First-principles data

Within SevenNet-0+D3(BJ) (machine-learned potential), a neutral S antisite on the Se site (site 1 of 7) in Zn$_{8}$SSe$_{7}$ (#160) (48-atom cell, from the pure elements) is found to have a formation energy of -0.33 eV.
Within HISS+SOC, the (110) MgY$_{2}$Au surface (#123) (10.4 Å film) is found to have a work function of 3.66 eV.
Sn substituting for Ga (next to 12 Ga) in HfGa$_{7}$ (#225) (1 in 28) was studied in SG4 (remark: doubtful: it includes the strain energy of another functional's geometry), where its substitution energy equals 0.41 eV.
Zn$_{2}$InAl$_{2}$ (#139) was studied in r2SCAN, where its volume equals 18.3 Å³ per atom.
The (010) surface of Rb3LuF6 (C2/m) (9.9 Å film) was studied in rev-vdW-DF2 (remark: doubtful: it includes the strain energy of another functional's geometry), where its surface energy equals 0.38 J/m².
Ru2Ge3 (P-4c2) was studied in r2SCAN, where its lattice constant a equals 5.737 Å and its lattice constant c equals 9.275 Å. In the lab, Ru2Ge3 (P-4c2) shows a = 5.67, c = 9.184 Å (diffraction).
A neutral La vacancy defect (site 1 of 5) in La$_{14}$YAl (#123) (32-atom cell) was studied in r2SCAN, where its density of states within about 0.4 eV of the Fermi level equals 1.418 states/eV per atom.
The (100) surface of GaAl4N5 (I-4) (10.4 Å film) was studied in HSE06, where its calculated band gap equals 1.87 eV.
Within PBEsol, Bi$_{2}$S$_{3}$ (#159) is found to have a hole mass (harmonic mean over directions) of 0.472 m_e.
Hg substituting for Zn (site 1 of 3) in MgCdZn$_{6}$S$_{8}$ (#111) (1 in 12) was studied in LDA (remark: doubtful: it includes the strain energy of another functional's geometry), where its substitution energy equals 1.30 eV.
Within r2SCAN, Mg substituting for Ca in CaPtF$_{6}$ (#148) (1 in 4) is found to have a calculated widest gap near the Fermi level of 2.768 eV and a calculated gap between filled and empty levels of 2.768 eV.
Within LDA, NiAlCu$_{3}$ (#8) is found to have a density of states within about 0.4 eV of the Fermi level of 0.463 states/eV per atom.
Within r2SCAN, V$_{2}$GaB (#160) is found to have a lattice constant a of 2.958 Å, a lattice constant c of 19.61 Å, a density of 6.117 g/cm³, a mean distance to the nearest neighbour of 2.226 Å and a mean distance from B to its 6 nearest neighbours of 2.070 Å.
Ba$_{3}$Sr$_{3}$Ir$_{3}$Al$_{2}$Ga (#8) was studied in HSE06, where its formation energy equals -0.45 eV per atom.
Within PBEsol, Ir substituting for Ga in InGaZnO$_{4}$ (#160) (1 in 4) (remark: doubtful: differences from other cells or methods may come from unequal k-meshes, smearings or other settings) is found to have a largest spin moment on one atom of 1.046 μB.
The (10-10) surface of W2Fe3Si (P63/mmc) (4.1 Å film) was studied in PBEsol+DMFT, where its largest lasting moment of a d shell in the paramagnet equals 1.323 μB, its largest instantaneous moment of a d shell equals 2.115 μB and its mass enhancement of the quasiparticles equals 2.135.
A neutral Se antisite on the S site in Li$_{4}$SSe (#123) (48-atom cell, from the pure elements) was studied in optB88-vdW (remark: doubtful: it includes the strain energy of another functional's geometry), where its formation energy equals 0.54 eV.
P substituting for Te in SrAgTeF (#129) (1 in 8) was studied in r2SCAN (remark: doubtful), where its net spin moment of the cell equals 0.333 μB and its largest spin moment on one atom equals 0.098 μB.
Hf$_{4}$Ag$_{3}$AuCu$_{16}$ (#215) was studied in MACE-MPA-0 (machine-learned potential), where its shear modulus (Hill average) equals 61.65 GPa, its Young's modulus (Hill average) equals 160.7 GPa, its highest zone-centre vibration of the computed cell equals 297.8 cm⁻¹, its energy of mixing from HfAuCu4 and HfAgCu4 in the F-43m structure equals -1.032 meV/atom, its Poisson's ratio (Hill average) equals 0.303 and its longitudinal speed of sound in a polycrystal equals 4.443 km/s.
FeRhSe$_{2}$ (#115) was studied in HSE06+D3(BJ), where its density of states within about 0.4 eV of the Fermi level equals 0.361 states/eV per atom.
Within r2SCAN, the neutral O self-interstitial in K$_{3}$CoN$_{6}$O$_{12}$ (#202) (44-atom cell) is found to have a largest shift of a host atom of 1.174 Å.
NbMnIrAl (#216) was studied in PBEsol (remark: without LO-TO splitting), where its highest zone-center phonon equals 317 cm⁻¹.
Within SCAN, a neutral Si vacancy (5-fold site) in Ca2Rh4AlSi3 (P-4m2) (40-atom cell, from the pure elements) (remark: doubtful: it includes the strain energy of another functional's geometry) is found to have a formation energy of 3.44 eV.
Within HSE06, Na$_{2}$LiLu$_{3}$Rh$_{3}$Sb$_{3}$ (#44) (remark: doubtful: it includes the strain energy of another functional's geometry) is found to have an energy of mixing from LiLuRhSb and NaLuRhSb in the F-43m structure of 5.080 meV/atom.